Computed values

In the lab, unstrained SnO2 (tetragonal) shows a band gap of 3.6 eV (bulk value).
Task: estimate the HSE06@PBE result for orthorhombic SnO2 [Pca21, no. 29] (in the ZrO2 lattice).
Answer: theoretical Eg 3.09 eV

Q: What does DFT-PBEsol give for monoclinic ordered Sn1.5GeSi0.5N4 [Pm, no. 6] ((001) biaxial strain, ε∥ = +2%, ε⊥ = 0)?
A: The elastic strain energy is 11.24 meV/atom and the direction-averaged in-plane stress σip (positive for tension) is 6.415 GPa.

Q: What does DFT-PBEsol give for a sheet of GeS (remark: doubtful)?
A: The b-axis length is 4.020 angstrom.

Q: What does DFT-PBEsol give for LuYIn4Ga2 [Pmm2] (+1% biaxial strain in the (001) plane)?
A: The length of lattice vector a is 4.414 angstrom, the b-axis length is 4.494 angstrom, the c-axis length is 8.838 angstrom, the ρ_calc is 8.170 g/cm3, the average nearest-neighbor distance ⟨dNN⟩ is 3.090 angstrom and the min. Y–1NN distance is 3.073 angstrom.

Task: estimate the PET-OMat-S (machine-learned potential) result for rhombohedral ordered In0.8Al0.2P0.6Sb0.4 [R3m, no. 160].
Answer: atomic volume 29.0 Å³/atom

Q: What does DFT-PBE give for Zr3Mn8Zn [Cm]?
A: The length of lattice vector a is 8.419 angstrom, the b-axis length is 4.857 angstrom, the c-axis length is 8.143 angstrom and the β (conventional cell) is 90.00 degrees.

Q: What does DFT-PBE give for cubic Pb3SiGe4 [P-43m, no. 215]?
A: The bulk modulus is 41 GPa.

Task: estimate the TPSS result for ZrTi3Nb2N6 [P4/mmm] (+4.5% uniaxial strain along [100]).
Answer: DOS within ~0.4 eV of EF 0.458 states/eV per atom

Task: estimate the DFT-PBE result for spinel CoNi2S4 [Fd-3m].
Answer: DOS within ~0.4 eV of EF 0.502 states/eV per atom

Task: estimate the DFT-PBEsol result for cubic Mg4VN4 [P-43m, no. 215].
Answer: atomic volume 12.1 Å³/atom

Task: estimate the rVV10 result for SrCaTe2 [P4/mmm].
Answer: theoretical Eg 1.54 eV

Task: estimate the DFT-PBE result for Cd3Zn2S5 [R3m].
Answer: electron band mass 0.13 m_e

Task: estimate the DFT-PBEsol result for an ultrathin sheet of GaSe (under an in-plane biaxial strain of -1%).
Answer: conduction band minimum below the vacuum level 3.55 eV

Q: What does DFT-PBEsol give for spinel MgAl2S4?
A: The formation energy is -1.23 eV atom⁻¹.

Task: estimate the DFT-PBEsol result for Heusler YbAu2In (biaxially strained by -1.5% in the (111) plane) (remark: 4f levels left out).
Answer: theoretical Eg 0.00 eV

Task: estimate the DFT-PBEsol result for trigonal ordered Hf0.5Zr0.5Si2N3 [P3m1, no. 156].
Answer: ρ_calc 6.194 g/cm3, average nearest-neighbor distance ⟨dNN⟩ 1.962 angstrom, length of lattice vector a 2.824 angstrom, c-axis length 18.09 angstrom and average distance from the Si site to its 6 nearest neighbors 2.060 angstrom

Task: estimate the DFT (LDA) result for monoclinic GeSi2N4 [P21/m, no. 11] (biaxially strained by +1% in the (001) plane).
Answer: electron band mass 0.48 m_e

Experiment gives CrAs (Pnma) a volume of 15.57 Å³/atom (diffraction).
Q: What does DFT-PBE give for hexagonal CrAs [P63/mmc, no. 194]?
A: The atomic volume is 16.2 Å³/atom.

Q: What does PBE+U give for tetragonal BaEuZr2O6 [P4/mmm, no. 123]?
A: The atomic volume is 14.8 Å³/atom.

Task: estimate the rVV10 result for hexagonal ZrSe2 [P63/mmc, no. 194] (remark: doubtful).
Answer: DOS within ~0.2 eV of EF 0.229 states/eV per atom

Task: estimate the SevenNet-l3i5+D3(BJ) (machine-learned potential) result for monoclinic Bi2Sb4SeTe8 [Cm, no. 8] (biaxially strained by +3% in the (100) plane).
Answer: elastic strain energy 6.505 meV/atom and direction-averaged in-plane stress σip (positive for tension) 1.050 GPa

Task: estimate the DFT-PBEsol result for cubic AuAg [Pm-3m, no. 221] (remark: doubtful: it includes the strain energy of another functional's geometry).
Answer: energy relative to the CuPt-type phase 43.15 meV/atom

Q: What does DFT-PBEsol give for trigonal ordered In0.5Al0.5N [P3m1, no. 156] (biaxially strained by +1% in the (11-20) plane)?
A: The atomic volume is 13.1 Å³/atom.

Q: What does AM05 give for hexagonal ordered Li3P0.5As0.5 [P-6m2, no. 187] (biaxially strained by +3% in the (10-10) plane)?
A: The harmonic mean of the directional hole effective masses is 0.461 m_e, the elastic strain energy is 7.686 meV/atom and the direction-averaged in-plane stress σip (positive for tension) is 2.461 GPa.